DFT results

1. Na₂Ge₃P₃ [C2/m]: HSE06 calculated Eg 1.73 eV
2. silicon phosphide [C2/m]: r2SCAN+rVV10 total magnetic moment per atom 0.00 Bohr magnetons per atom
3. MnNi₂GaH [P4/mmm]: r2SCAN maximum on-site magnetic moment 3.01 Bohr magnetons, net magnetization 0.00 T, magnitude of the spin polarisation P at the Fermi energy 0.0 %, FM stabilisation energy against the most favourable competing order -49 meV per magnetic atom
4. Ca₂FeCrO₆ [P2₁/c]: r2SCAN+U total magnetic moment per atom 0.00 Bohr magnetons per atom
5. Na₄LiB₃O₆ [Im-3m]: PBE density 2.00 g/cc, decomposition energy (negative if stable) 289 meV atom⁻¹, crystal binding energy relative to isolated atoms 4.83 eV atom⁻¹, DOS at the Fermi level 0.07 per eV per atom
6. RbNiZrF₇ [Amm2]: r2SCAN+U total magnetic moment per atom 0.00 Bohr magnetons per atom
7. NiPd₂Bi₂ [P-6m2]: r2SCAN mean atomic volume 19.4 Å^3/atom
8. gallium monoxide [P2₁/m]: r2SCAN density 5.86 g/cc, crystal binding energy relative to isolated atoms 4.44 eV atom⁻¹, DOS at the Fermi level 0.05 per eV per atom
9. BaSrTeF2 [P4/nmm]: r2SCAN+rVV10 total magnetic moment per atom 0.00 Bohr magnetons per atom
10. Mn₃Cu₆Ge₄ [P6/mmm]: r2SCAN maximum on-site magnetic moment 4.09 Bohr magnetons, net magnetization 0.24 T, magnitude of the spin polarisation P at the Fermi energy 10 %, FM stabilisation energy against the most favourable competing order -107.2 meV per magnetic atom
11. CrTiF₅ [C2/c]: r2SCAN+U formation energy from the elements -3.25 eV atom⁻¹
12. ZnNi₄Mn₇F₂₄ [P312]: r2SCAN+U formation energy from the elements -2.67 eV atom⁻¹
13. CuMg2GaS4 [I-42m]: r2SCANh calculated Eg 2.85 eV
14. CuZrNb₂S₆ [P6₃/mcm], spin-paired calculation: r2SCAN+rVV10 density 4.91 g/cc, crystal binding energy relative to isolated atoms 5.45 eV atom⁻¹, DOS at the Fermi level 0.85 per eV per atom
15. Hf3N4 [P-43m]: PBE total magnetic moment per atom 0.00 Bohr magnetons per atom
16. ZnGe₅As₂ [P-4m2]: HSE06 calculated minimum vertical gap between the valence and conduction bands 0.19 eV
17. A15 Ta₃Au: PBE mean atomic volume 18.0 Å^3/atom; vs observed: volume = 17.78 Å³/atom (diffraction)
18. CeNiAs [P-6m2]: r2SCAN formation energy from the elements -1.13 eV atom⁻¹
19. Mn7Cl12 [P1]: r2SCAN maximum on-site magnetic moment 4.38 Bohr magnetons, net magnetization 0.12 T
20. Fe₂SeS₃ [Pm]: r2SCAN formation energy from the elements -0.44 eV atom⁻¹
21. (P₃N₃Br₂Cl₄)(Br₂) [Cm]: r2SCAN+D4 decomposition energy (negative if stable) 53 meV atom⁻¹
22. Ca3Pd4As4 [Pmmm]: r2SCAN density 6.37 g/cc, decomposition energy (negative if stable) -6 meV atom⁻¹, crystal binding energy relative to isolated atoms 4.07 eV atom⁻¹, DOS at the Fermi level 0.34 per eV per atom
23. MnPdBe₂ [Fm-3m]: r2SCAN maximum on-site magnetic moment 3.49 Bohr magnetons, net magnetization 0.92 T, magnitude of the spin polarisation P at the Fermi energy 33 %, FM stabilisation energy against the most favourable competing order 188 meV per magnetic atom
24. CeTa₃N₅ [Cmcm]: PBE formation energy from the elements -1.19 eV atom⁻¹
25. MgMnFeF6 [P42nm]: r2SCAN+U mean atomic volume 12.1 Å^3/atom
26. Cs₂PdI₅ [P4/mmm]: r2SCAN total magnetic moment per atom 0.00 Bohr magnetons per atom
27. SiH₃(NH₂) [Cmc2₁]: r2SCAN+D4 formation energy from the elements -0.22 eV atom⁻¹
28. BeCl2 [Pa-3]: r2SCAN0 calculated Eg 9.14 eV
29. KCl2 [I4/mmm]: r2SCAN+rVV10 density 2.00 g/cc, decomposition energy (negative if stable) 33 meV atom⁻¹, crystal binding energy relative to isolated atoms 2.77 eV atom⁻¹
30. quadruple perovskite TmCu₃Fe₄O₁₂: r2SCAN linear response, mean field Néel temperature in the mean-field approximation (linear response) 853 K
31. U₃Rh₂PtZn₃ [P-62m]: r2SCAN density 12.69 g/cc, decomposition energy (negative if stable) 6 meV atom⁻¹, crystal binding energy relative to isolated atoms 4.70 eV atom⁻¹, DOS at the Fermi level 0.94 per eV per atom
32. Ba₃Tb₂O₅Cl₂ [I4/mmm]: r2SCAN+rVV10 mean atomic volume 20.2 Å^3/atom